formula & symmetry & system & method & remark & result & measured \\
\hline
SnHfO3 & R-3, No. 148 & nanosheet, 2L & LDA & - & electron affinity (EA) 2.76 eV & - \\
InGa2P2As & Cm, No. 8 & neutral vacancy on the arsenic sublattice (V(As)), 36-atom supercell, elemental reference states & PET-OMat-S+D3(BJ) (machine-learned potential) & - & ΔEf 2.91 eV & - \\
CaMnSi(100) & P4/nmm, No. 129 & slab thickness = 9.8 Å & LDA & - & density of electronic states g(E) within roughly 0.2 eV on either side of the Fermi level 0.829 states/eV per atom; spin polarization P close to the Fermi level -18.91 %; largest atomic spin magnetic moment 2.880 Bohr magnetons & - \\
Al2NP & P3m1 & (11-20) surface, 5.2 Å film & r²SCAN & - & electron affinity (EA) 3.70 eV & - \\
Al4AsN3 & Pm-3m, No. 221 & - & LDA & doubtful: the cell and its end members may not have kept one structure & enthalpy of mixing ΔH_mix from the Fm-3m end members AlN and AlAs 777.5 meV per atom & - \\
2H-zinc(II) sulfide(10-10) & - & slab thickness = 16.4 Å & GGA-PBEsol & - & average distance from each atom to its closest neighbor 2.287 Å; geometric slab thickness excluding atomic radii 14.54 Å; shortest interatomic distance d_min 2.197 Å & - \\
Ni4BiAs3P4 & P1 & - & GGA-PBEsol & - & average volume per atom 15.1 Å3/atom & - \\
PtSi2C2Sn(010) & Imm2, No. 44 & slab thickness = 6.5 Å & GGA-PBE & - & average distance from each atom to its closest neighbor 1.974 Å; geometric slab thickness excluding atomic radii 5.680 Å; shortest interatomic distance d_min 1.772 Å & - \\
thorium tritelluride & P2_1/m, No. 11 & nanosheet, 1 ML & HSE06 & - & VBM depth below vacuum 5.96 eV & - \\
HfTi5C3N3 & Pm, No. 6 & neutral nitrogen antisite on the carbon site (N(C)) (site 2 of 3), 24-atom supercell, elemental reference states & PET-OMAD-S (machine-learned potential) & - & ΔEf -2.09 eV & - \\
rhombohedral boron nitride & - & neutral interstitial oxygen (O(i)), N-rich environment, 50 atoms per supercell & r²SCAN & doubtful: it includes the strain energy of another functional's geometry & ΔEf 1.79 eV & - \\
MnAsO3 & R3m & - & LDA & - & net spin moment 0.80 Bohr magnetons per atom & - \\
TiPdSi2 & P2_1/m, No. 11 & - & PET-OMat-S (machine-learned potential) & without LO-TO splitting & ω_max(Γ) 457 cm⁻¹ & - \\
Fe3Ni & Fm-3m & - & GGA-PBEsol & - & density of electronic states g(E) within roughly 0.4 eV on either side of the Fermi level 1.113 states/eV per atom; spin polarization P close to the Fermi level -47.19 %; polycrystalline shear modulus in the Voigt-Reuss-Hill approximation 82.15 GPa; E_VRH 217.6 GPa; largest atomic spin magnetic moment 2.633 Bohr magnetons; isotropic Poisson ratio (VRH) 0.324 & - \\
TiTaSi4(110) & F222, No. 22 & slab thickness = 6.2 Å & r²SCAN & - & work function 4.25 eV & - \\
cadmium(II) telluride(110) & - & slab thickness = 11.5 Å & PBE0@PBE & - & calculated smallest valence-to-conduction band gap at the same k-point 2.728 eV & bulk CdTe (F-43m): band gap 1.44 eV (298 K) \\
tetragonal ZrOS & P4/nmm & neutral S vacancy, 24-atom cell, from the pure elements & GGA-PBE & - & ΔEf 2.85 eV & - \\
WMoRu6 & P-6m2 & neutral Ru vacancy (site 1 of 2), 24-atom cell, from the pure elements & RPBE & doubtful: it includes the strain energy of another functional's geometry & ΔEf 2.60 eV & - \\
pyrochlore indium digermanate & - & bismuth incorporated on the germanium sublattice (Bi(Ge)), substituted fraction x = 1/8 & HSEsol & - & calculated largest spacing between adjacent energy levels near the Fermi level 0.858 eV; calculated electronic gap between occupied and empty levels 0.492 eV; cell spin magnetic moment 1 Bohr magnetons; largest atomic spin magnetic moment 0.184 Bohr magnetons & undoped In2Ge2O7 (C2/m): band gap 4.43 eV \\
Sn3GeSe8 & P-3m1 & sheet, 1 layer & PBE+D3(BJ) & - & calculated smallest valence-to-conduction band gap at the same k-point 0.529 eV & - \\
LaNi2P2 & I4/mmm, No. 139 & - & GGA-PBEsol & - & average volume per atom 14.9 Å3/atom & volume 15.47 Å³/atom (diffraction) \\
niobia(010) & Pmmn, No. 59 & slab thickness = 12.9 Å & GGA-PBE & doubtful: it includes the strain energy of another functional's geometry & surface formation energy 0.60 J m⁻² & - \\
MgAgN(010) & Pnma, No. 62 & slab thickness = 7.1 Å & GGA-PBEsol & - & average distance from each atom to its closest neighbor 2.174 Å; geometric slab thickness excluding atomic radii 5.432 Å; shortest interatomic distance d_min 2.120 Å & - \\
wurtzite indium monoantimonide(10-10) & - & slab thickness = 15.7 Å & LDA & - & calculated smallest valence-to-conduction band gap at the same k-point 0.373 eV & bulk InSb (cubic, F-43m): band gap 0.18 eV (300 K) \\
magnesium metasilicate(100) & C2/m, No. 12 & slab thickness = 15.6 Å & MACE-MPA-0+D3(BJ) (machine-learned potential) & - & surface formation energy 1.24 J m⁻² & - \\
zirconium sulfocarbide MAX phase & - & neutral vacancy on the sulfur sublattice (V(S)), 32-site supercell & GGA-PBEsol & doubtful & density of electronic states g(E) within roughly 0.4 eV on either side of the Fermi level 0.253 states/eV per atom & - \\
VAlO3(0001) & R-3, No. 148 & slab thickness = 18.2 Å & GGA-PBE & - & density of electronic states g(E) within roughly 0.2 eV on either side of the Fermi level 0.625 states/eV per atom; spin polarization P close to the Fermi level 100 %; largest atomic spin magnetic moment 2.016 Bohr magnetons & - \\
SnHfGe2O8 & P2, No. 3 & - & r2SCAN+rVV10 & - & CBM effective mass 0.31 m0 & - \\
AuIn2Sn2 & Aea2, No. 41 & - & GGA-PBE & - & density of electronic states g(E) within roughly 0.4 eV on either side of the Fermi level 0.406 states/eV per atom & - \\
ordered HgSe0.5Te0.5(11-20) & P3m1, No. 156 & slab thickness = 6.7 Å & GGA-PBEsol & - & electron affinity (EA) 4.28 eV & - \\
molybdenum monocarbide(110) & F-43m, No. 216 & slab thickness = 8.2 Å & GGA-PBE & - & work function 4.93 eV & MoC (phase not stated): work function 3.8 eV \\
α-quartz silicon(IV) oxide(0001) & P3_121, No. 152 & slab thickness = 7.4 Å & MACE-MPA-0 (machine-learned potential) & - & surface formation energy 2.20 J m⁻² & SiO2 (quartz, P3121): mean surface energy 0.78 J/m² (powder) \\